Simulation summary

LDA predicts that MgAg4Cd2Sn (space group R-3m) has a calculated electronic band gap of 0.00 eV.

PET-OMAD-S (machine-learned potential) gives ScInO3 (space group R32, #155) ([11-20] axis strained uniaxially by +0.8%) a volume per atom of 12.2 Å³ per atom.

PBE gives PtSi (space group Pm-3m, #221) a volume per atom of 14.6 Å³ per atom. In the lab, PtSi (Pnma) shows a volume of 14.95 Å³/atom (diffraction).

SevenNet-l3i5 (machine-learned potential) gives MgIn2GeO6 (space group R3, #146) (remark: without LO-TO splitting) a highest-frequency Γ mode without LO–TO splitting of 625 cm-1.

r²SCAN gives a free-standing 2D crystal of HfSn3Se6S2 a calculated electronic band gap of 0.65 eV.

rSCAN gives TaReS3Se (space group P3m1) a calculated electronic band gap of 0.00 eV.

LDA gives HfVNb2N4 (space group P2/m, #10) (-0.8% equibiaxial strain in (100)) a volume per atom of 10.0 Å³ per atom.

PBE predicts that Ag2InGaS4 (space group I-4, #82) (under 1 GPa) has a relative change in volume ΔV/V0 of -1.683 %.